Computed values

Formula & Space group & System & Theory & Remark & Result & measured \\
\hline
SiS2 & P63/mmc & - & r2SCAN+D3(BJ) & - & ΔH$_{f}$ -0.22 eV/atom & SiS2 (Ibam): formation enthalpy = -250 kJ/mol (298 K, thermochemical tables) \\
Na$_{6}$Si$_{2}$O$_{7}$ & No. 13 & - & SevenNet-0 (machine-learned potential) & - & incompressibility 49 GPa & - \\
MoCo$_{4}$Al$_{5}$ & No. 123 & -3% biaxial strain in the (100) plane & GGA-PBEsol & - & mean atomic volume 11.7 Å^3/atom & - \\
ZnSnSe3 & R-3 & - & GGA-PBEsol & without LO-TO splitting & highest optical phonon frequency at Γ 242 cm⁻¹ & - \\
ZrRuIr$_{2}$ & No. 123 & - & vdW-DF3-opt2 & - & ΔH$_{f}$ -0.58 eV/atom & - \\
Kr & No. 229 & - & PET-OMat-S (machine-learned potential) & doubtful: it includes the strain energy of another functional's geometry & structural energy difference ΔE relative to the hcp phase 0.61 meV/atom & - \\
C$_{7}$H$_{8}$S & No. 4 & +3.6% biaxial strain in the (010) plane & rVV10 & - & effective mass of electrons 1.37 m_0 & - \\
MoPt$_{5}$Cu$_{4}$ & No. 123 & -1% biaxial strain in the (001) plane & GGA-PBEsol & - & mean atomic volume 13.5 Å^3/atom & - \\
Ni3Cu & Pmm2 & - & GGA-PBEsol & - & net magnetization 0.35 μB per atom & - \\
In$_{2}$Ga$_{5}$P$_{6}$Sb & No. 160 & +0.75% biaxial strain in the (0001) plane & HSE & - & mean atomic volume 23.2 Å^3/atom & - \\
Zr$_{2}$Ru$_{3}$IrSi$_{2}$Ge & No. 38 & - & r²SCAN & - & mean atomic volume 15.2 Å^3/atom & - \\
LiCdBi & No. 63 & - & rev-vdW-DF2 & - & calculated band gap 0.00 eV & - \\